## YMn2Al2C (yttrium manganese aluminum carbide) (P4/mmm)
PBEsol+SOC results
magnetic moment: 0.30 μ_B/atom

## CrIn2SbO8 (Cmmm)
HSE results
magnetic moment: 0.08 μ_B/atom

## BaTiMnSb2O (Pmmm)
HSE results
remark: doubtful: the cells may be in different spin or electronic states, so their differences needn't come from the stated change
magnetic moment: 0.53 μ_B/atom

## InMnP (indium manganese phosphide) (P4/nmm), in the unit cell of MgMnP
SOGGA results
magnetic moment: 0.19 μ_B/atom

## Ni5Al (Cmmm), -4.5% uniaxial strain along [001], other dimensions held
DFT-LDA results
magnetic moment: 0.17 μ_B/atom

## Mn2OSe (Fdd2)
HSE results
magnetic moment: 0.00 μ_B/atom

## BaMnSO (P21/m), -1% biaxial strain in the (010) plane
GGA-PBEsol results
remark: doubtful: it relaxed to a cell whose proportions differ from the given one's by over 8%
magnetic moment: 0.00 μ_B/atom

## intermetallic ScZrRuCo (F-43m), in the unit cell of ScZrRuIr
r²SCAN results
magnetic moment: 0.13 μ_B/atom

## Ni2SiO4 (Fd-3m), -1.5% biaxial strain in the (111) plane
r²SCAN results
magnetic moment: 0.57 μ_B/atom

## NaRhF6 (R-3)
BLYP results
magnetic moment: 0.25 μ_B/atom

## intermetallic PtNi2 (Cmcm)
rev-vdW-DF2 results
magnetic moment: 0.57 μ_B/atom

## intermetallic FeAu5 (Cmmm), in the unit cell of PdAu5
GGA-PBEsol results
magnetic moment: 0.53 μ_B/atom

## intermetallic TiAg (Pmma), +2.4% biaxial strain parallel to (010), zero out-of-plane strain
r²SCAN results
magnetic moment: 0.71 μ_B/atom

## intermetallic MnNi7 (Fm-3m)
WC results
magnetic moment: 0.96 μ_B/atom

## La2TiTe (R-3m)
DFT-LDA results
remark: not the ground state
magnetic moment: 0.46 μ_B/atom

## L12 Ni3Fe (Pm-3m), -3% uniaxial strain along [110]
GGA-PBEsol results
magnetic moment: 1.17 μ_B/atom
experiment: unstrained Ni3Fe (Pm-3m): saturation moment per atom 1.183 μB (magnetic induction)

## intermetallic Mn2FeZn (P4/mmm)
DFT-LDA results
magnetic moment: 1.44 μ_B/atom

## intermetallic MoCu2Al (P63/mmc)
HSE results
magnetic moment: 0.37 μ_B/atom

## intermetallic NiPd5Ag2 (P2/m)
optB86b-vdW+SOC results
magnetic moment: 0.23 μ_B/atom

## GdGa3O6 (R3), +2.4% uniaxial strain along [0001]
GGA-PBEsol results
magnetic moment: 0.70 μ_B/atom

## Mn2GeSe4 (Cmmm), on the lattice of Mn2SnSe4
r2SCAN+rVV10 results
magnetic moment: 0.00 μ_B/atom

## Ti2FeIr2PdAl2 (P-4m2), +2% biaxial strain parallel to (001), zero out-of-plane strain
LAK results
magnetic moment: 0.11 μ_B/atom

## intermetallic CoNiAgIr (Pmm2), +1% strain along the [010] axis, no transverse cell relaxation
GGA-PBEsol results
magnetic moment: 0.66 μ_B/atom

## CuSeO3 (P-1), P = 2 GPa
rVV10 results
remark: not the ground state
magnetic moment: 0.20 μ_B/atom
experiment: CuSeO3 (Pnma) at ambient pressure: saturation moment per atom 0.14 μB (powder, magnetometry)

## MoAs2 (molybdenum arsenide) (Pa-3)
PBEsol+SOC results
magnetic moment: 0.68 μ_B/atom

## SrCaTi2F10 (strontium calcium titanium fluoride) (C2)
r2SCAN+rVV10 results
magnetic moment: 0.14 μ_B/atom

## MoRuIrO6 (molybdenum ruthenium iridium oxide) (P3m1), -1% isotropic strain within the (0001) plane
HSE results
magnetic moment: 0.21 μ_B/atom

## NdInOSe2 (P4/nmm), at 4.5 GPa
HSE results
magnetic moment: 0.60 μ_B/atom

## Cr2InB (chromium indium boride) (P63/mmc), in the unit cell of Cr2AlB
r²SCAN results
magnetic moment: 0.30 μ_B/atom

## CaCuF6 (calcium copper fluoride) (R-3)
PBEsol+SOC results
magnetic moment: 0.12 μ_B/atom

## CoGa2Se4 (cobalt gallium selenide) (I-42m), +1.5% isotropic strain within the (001) plane
HISS results
magnetic moment: 0.00 μ_B/atom

## intermetallic ScTiFe4 (F-43m)
LDA+SOC results
remark: doubtful
magnetic moment: 0.92 μ_B/atom